Within HSE, hexagonal BaTiO3 (space group P63/mmc) is found to have a formation energy from the elements of -3.23 eV atom⁻¹. As measured, BaTiO3 (P4mm) has a formation enthalpy of -1660 kJ/mol, or -3.441 eV/atom (298 K, Barin's thermochemical tables).
B-Ta<sub>2</sub>O<sub>5</sub> (space group C2/c, monoclinic) was studied in r²SCAN, where its atomic volume equals 12.0 Å³/atom. Experimentally, Ta2O5 (Pmmm) has a volume of 12.73 Å³/atom (diffraction).
Within r2SCAN+rVV10, the V<sub>3</sub>C (010) surface (space group Pnma, orthorhombic) (13.1 Å thick layer) is found to have a WF of 4.07 eV.
A neutral H interstitial defect (H<sub>i</sub>) in PbSnSTe (space group P-1, triclinic) (32 atoms per supercell, pure elements as reference) was studied in SOGGA (remark: doubtful: it includes the strain energy of another functional's geometry), where its E<sub>f</sub> equals 0.69 eV.
A Cl atom occupying a F lattice site (Cl<sub>F</sub>) in α-cristobalite BeF<sub>2</sub> (substituted fraction x = 1/16) was studied in HISS, where its calculated maximum gap around the Fermi energy equals 8.822 eV and its calculated energy of the lowest unoccupied state relative to the highest occupied state equals 8.822 eV.
Within r²SCAN, neutral Ni on the Co site (Ni<sub>Co</sub>) in CoPtNi<sub>3</sub>Al<sub>3</sub> (space group P4mm, tetragonal) (periodic cell with 32 atoms) is found to have an average outward movement of the atoms coordinating the defect site of 0.010 Å and a maximum atomic displacement in the host lattice of 0.013 Å.
Within HISS, the YInV<sub>2</sub>O<sub>8</sub> (100) surface (space group I-4m2, tetragonal) (7.0 Å thick layer) is found to have an electron affinity χ of 4.06 eV.
Within HSE06+D3(BJ), a freestanding sheet of MgV<sub>2</sub>Cl<sub>6</sub> (space group C2/m, monoclinic) (2L) (remark: not the ground state) is found to have an electron affinity χ of 2.27 eV.
Within r²SCAN, Ta<sub>2</sub>Ni<sub>2</sub>GeSi (space group Pmc2<sub>1</sub>, orthorhombic) is found to have a lattice parameter a of 3.704 Å, a cell length b of 7.085 Å, a lattice constant c of 6.224 Å, a calculated density of 11.79 g/cm³, a mean nearest-neighbor separation of 2.413 Å and a shortest interatomic contact of 2.268 Å.
Within r²SCAN, a Mn atom occupying a Cu lattice site (Mn<sub>Cu</sub>) in SrCuF<sub>4</sub> (space group I4/mcm, tetragonal) (substituted fraction x = 1/4) is found to have a lattice parameter a of 5.658 Å, a lattice constant c of 10.72 Å, an average distance from the impurity site to the 4 nearest atoms of 2.047 Å and a volume change per atom of 1.111 %.
the YNiCuSi<sub>2</sub> (100) surface (space group I-4m2, tetragonal) (7.9 Å thick layer) was studied in GGA-PBEsol, where its WF equals 4.23 eV.
Within HSE, Sr3Bi2 (space group R-3c) is found to have an atomic volume of 46.3 Å³/atom.
Within HSE, HfTi2AlN (space group Cmcm) is found to have a calculated bandgap of 0.00 eV.
Within optB88-vdW, Au<sub>2</sub>Zn<sub>2</sub>In (space group I4/mmm, tetragonal) (remark: doubtful: it includes the strain energy of another functional's geometry) is found to have a formation energy from the elements of -0.17 eV atom⁻¹.
the Mg<sub>2</sub>YAu<sub>2</sub> (100) surface (space group I4/mmm, tetragonal) (6.1 Å thick layer) was studied in WC, where its electronic DOS in a window of about ±0.2 eV centered on the Fermi energy equals 0.635 states/eV per atom.
Mo substituting for Mn (site 1 of 2) in Mn3Rh2Se8 (space group C2/m) (1 in 6) was studied in GGA-PBEsol (remark: not the ground state; doubtful), where its ΔE<sub>sub</sub> equals 0.98 eV.
A freestanding sheet of MgS<sub>2</sub>C<sub>2</sub>O<sub>6</sub>F<sub>6</sub> (space group R-3, rhombohedral) (2L) was studied in vdW-DF2, where its ionization energy equals 8.35 eV.
Ca<sub>2</sub>Zn<sub>3</sub>Ga<sub>4</sub>Al (space group P-4m2, tetragonal) was studied in r²SCAN (remark: doubtful), where its electronic DOS in a window of about ±0.4 eV centered on the Fermi energy equals 0.265 states/eV per atom.
Neutral Ni on the Ru site (Ni<sub>Ru</sub>) in Sc<sub>2</sub>RuNi (space group Fm-3m, cubic) (periodic cell with 32 atoms) was studied in LAK, where its electronic DOS in a window of about ±0.4 eV centered on the Fermi energy equals 0.466 states/eV per atom.
the Mg<sub>2</sub>Rh<sub>2</sub>Si (100) surface (space group P4/mbm, tetragonal) (6.1 Å thick layer) was studied in PET-OMat-S (machine-learned potential), where its surface energy per unit area equals 1.74 J m-2.
LiAg3Cl4 (space group I-42m) was studied in GFN1-xTB (tight binding), where its atomic volume equals 24.5 Å³/atom.
the Pd<sub>2</sub>Bi (110) surface (space group Cmc2<sub>1</sub>, orthorhombic) (10.1 Å thick layer) was studied in HSE, where its electronic DOS in a window of about ±0.2 eV centered on the Fermi energy equals 0.422 states/eV per atom.
Within PET-OMat-S (machine-learned potential), In<sub>4</sub>PAsSb<sub>2</sub> (space group Amm2, orthorhombic) is found to have a formation energy from the elements of -0.14 eV atom⁻¹.
Zr<sub>6</sub>FeGaSn (space group P-6, hexagonal) was studied in LDA (remark: doubtful: it includes the strain energy of another functional's geometry), where its mixing enthalpy with respect to P-62m Zr<sub>6</sub>FeGa<sub>2</sub> and P-62m Zr<sub>6</sub>FeSn<sub>2</sub> equals 1.792 meV atom⁻¹.
As substituting for N in MgNi2AuN (space group P4/mmm) (16.7% As) was studied in r2SCAN+rVV10, where its electronic DOS in a window of about ±0.4 eV centered on the Fermi energy equals 0.538 states/eV per atom.
Within rVV10, a Br atom occupying a Cl lattice site (Br<sub>Cl</sub>) (site 2 of 2) in Ti<sub>2</sub>HgCl<sub>4</sub> (space group C2/m, monoclinic) (x_Br = 6.25%) (remark: doubtful: the cells may differ in a second way, such as a distortion that only some of them made, so their differences needn't come from the stated change) is found to have a calculated maximum gap around the Fermi energy of 0.228 eV and a calculated energy of the lowest unoccupied state relative to the highest occupied state of 0.228 eV.
An I atom occupying a Te lattice site (I<sub>Te</sub>) (next to 3 Cu and 2 Ti) in a sheet of Cu<sub>2</sub>TiTe<sub>3</sub> (x_I = 8.33%) was studied in GGA-PBEsol, where its electronic DOS in a window of about ±0.4 eV centered on the Fermi energy equals 0.467 states/eV per atom.
the HfZrSn (10-10) surface (space group P-62m, hexagonal) (6.7 Å thick layer) was studied in PET-OMat-S (machine-learned potential), where its surface energy per unit area equals 1.63 J m-2.
Within HSE, a P atom occupying a S lattice site (P<sub>S</sub>) in UOS (space group P4/nmm, tetragonal) (substituted fraction x = 1/8) (remark: doubtful) is found to have an electronic DOS in a window of about ±0.4 eV centered on the Fermi energy of 0.239 states/eV per atom and a spin polarization near the Fermi level of 81.77 %.
HfTa<sub>2</sub>Si<sub>2</sub> (space group P4/mbm, tetragonal) was studied in r²SCAN, where its calculated density equals 12.21 g/cm³, its mean nearest-neighbor separation equals 2.558 Å, its lattice parameter a equals 6.823 Å, its lattice constant c equals 3.484 Å and its average distance from Hf to its 4 nearest neighbors equals 2.696 Å.
Within r2SCAN+SOC, Ta substituting for Nb in Hf3NbMo2N6 (space group R3) (1 in 4) is found to have an electronic DOS in a window of about ±0.4 eV centered on the Fermi energy of 0.267 states/eV per atom.
A neutral vacant Zr site (Va<sub>Zr</sub>) in Pb<sub>3</sub>Zr<sub>2</sub>TiO<sub>9</sub> (space group Amm2, orthorhombic) (periodic cell with 30 atoms) was studied in TASK, where its calculated maximum gap around the Fermi energy equals 1.814 eV and its calculated energy of the lowest unoccupied state relative to the highest occupied state equals 1.814 eV.